First-principles data

Crystal & Symmetry & System & Method & Remark & Result & experimental value \\
\hline
Hf1 Mg1 Ti2 & Pmm2, no. 25 & under 8 GPa & PET-OMAD-S (machine-learned potential) & - & volume per atom 17 Å³ per atom & - \\
Mg1 O5 Zn4 & R3m, no. 160 & +3% (0001) biaxial strain & MACE-MPA-0 (machine-learned potential) & - & total energy per atom referenced to zero strain 15.76 meV/atom; average in-plane stress (σ$_{xx}$ + σ$_{yy}$)/2 (tensile > 0) 6.574 GPa & - \\
Al1 Ga3 P4 & P$\bar{4}$3m, no. 215 & +2.4% (001) biaxial strain & PBE & - & volume per atom 22 Å³ per atom & - \\
Al1 Ga1 N2 & Pmn2$_1$, no. 31 & -0.8% (001) biaxial strain & PBE & - & unit-cell edge length a 3.146 Å; b lattice parameter 5.451 Å; cell parameter along the c axis 5.156 Å; volumetric mass density 4.684 g cm⁻³; average nearest-neighbor distance 1.905 Å; shortest Ga–neighbor distance in the first coordination shell 1.945 Å & - \\
Ca1 Cd1 S8 Sn6 & P$\bar{4}$2m, no. 111 & - & MACE-MPA-0 (machine-learned potential) & without LO-TO splitting & highest-frequency Γ mode without LO–TO splitting 250 cm^-1 & - \\
Ag2S & Cmcm & started as P21/c & r2SCAN & - & volume per atom 20 Å³ per atom & Ag2S (P21/c): volume 17.97 Å³/atom (diffraction) \\
tetragonal germanium dioxide & - & uniaxial [001] strain of -3.6%, laterally clamped & rigid-ion Morse (force field) & - & total energy per atom referenced to zero strain 24.00 meV/atom; uniaxial stress (tension positive) -23.76 GPa & - \\
Mg3Sb2P4 & P-43m & - & r2SCAN & - & volume per atom 26 Å³ per atom & - \\
B1 lithium chloride & - & under biaxial strain of +2% in the (110) plane, other dimensions fixed & GW (G0W0@PBE) & - & calculated smallest direct gap 8.957 eV & unstrained LiCl (rock-salt, Fm-3m): band gap 9.5 eV (approximate) \\
As2 In5 P1 Sb2 & R3m, no. 160 & +3% (0001) biaxial strain & PET-OMat-S (machine-learned potential) & - & volume per atom 33 Å³ per atom & - \\
As1 Ga2 In2 P3 & R3m, no. 160 & ε_[0001] = -3%, uniaxial & PBEsol & doubtful: the gap is so narrow that the bands may be inverted & electron effective mass 0.14 m_e & - \\
HfTiSi2 & Pmn21 & +2% uniaxial strain along [100] & PBEsol & - & DOS near E$_F$ (about ±0.2 eV) 0.265 states/eV per atom; total energy per atom referenced to zero strain 3.855 meV/atom; uniaxial stress (tension positive) 4.068 GPa & - \\
Co2 Ni1 Ti1 & P4/mmm, no. 123 & +0.8% (100) biaxial strain & r2SCAN & doubtful & calculated energy band gap 0.0 eV & - \\
Hf2 Mo1 N4 W1 & C2/m, no. 12 & under 4.5 GPa & r2SCAN & - & DOS near E$_F$ (about ±0.2 eV) 0.231 states/eV per atom & - \\
Mo3 Te8 W1 & P$\bar{6}$m2, no. 187 & ε_[1$\bar{1}$00] = +2%, uniaxial & HSE06@PBE & - & calculated energy band gap 1.0 eV & - \\
Mg3 S2 Se1 & P31m, no. 157 & - & LDA & - & calculated smallest direct gap 2.727 eV & - \\
Ge2 La1 Pd2 & I4/mmm, no. 139 & - & r2SCAN & - & volume per atom 19 Å³ per atom & - \\
Co1 Cs2 F6 Mn1 & P4/mmm, no. 123 & - & r2SCAN & - & total magnetic moment per atom 0.2 μB per atom & Co1 Cs2 F6 Mn1 (12R, R-3m): saturation moment per atom 0.199 μB \\
B2 N1 P1 & P3m1, no. 156 & +1% (11$\bar{2}$0) biaxial strain & HSE06@PBE & - & calculated energy band gap 1.2 eV & - \\
Cu1 P4 Sn2 Tl1 & I$\bar{4}$, no. 82 & - & PET-MAD-S 1.6 (machine-learned potential) & - & elastic constant C$_{44}$ 46.41 GPa & - \\
Ag2 B3 & P6$_3$/mmc, no. 194 & - & LDA & doubtful: it includes the strain energy of another functional's geometry & formation enthalpy 0.8 eV/atom & - \\
Ge3 Sn5 & P$\bar{4}$3m, no. 215 & -1.2% (001) biaxial strain & PBEsol & - & volume per atom 30 Å³ per atom & - \\
Ba1 Ca1 O6 Sn2 & P4/mmm, no. 123 & - & PBE & - & electron effective mass 0.17 m_e & - \\
Bi3 Ge1 Sb1 Se7 & P3m1, no. 156 & - & rev-vdW-DF2 & - & volume per atom 28 Å³ per atom & - \\
CdO & Pnma & on the lattice of HgO & PBE+D3(BJ) & - & average nearest-neighbor distance 2.152 Å; average nearest-neighbor distance at the 2-coordinate Cd site 2.160 Å & - \\
C3 Hf1 Ta2 & I4/mmm, no. 139 & ε_[100] = +0.8%, uniaxial & PBE & - & volume per atom 12 Å³ per atom & - \\
S5 Ta1 V1 & Pm, no. 6 & under 3 GPa & LDA & - & DOS near E$_F$ (about ±0.2 eV) 0.426 states/eV per atom & - \\
Ag1 Bi1 Li2 & F$\bar{4}$3m, no. 216 & - & r2SCAN & - & DOS near E$_F$ (about ±0.2 eV) 0.020 states/eV per atom & - \\
A15 triniobium aluminide & - & - & PBEsol & doubtful: the average over energy may be far from the value at the Fermi level itself, and can even change the other way & DOS near E$_F$ (about ±0.2 eV) 1.595 states/eV per atom & - \\
beta-Si3N4 & P63/m & -1.2% biaxial strain in the (0001) plane & PBEsol & - & (0001) out-of-plane strain 0.546 % & - \\
Al1 Ga2 N4 Y1 & Pm, no. 6 & +0.8% (001) biaxial strain & HSE06@PBE & - & calculated smallest direct gap 3.034 eV & - \\
Ca1 Cd1 Zn10 & P6/mmm, no. 191 & - & LDA & - & volume per atom 15 Å³ per atom & - \\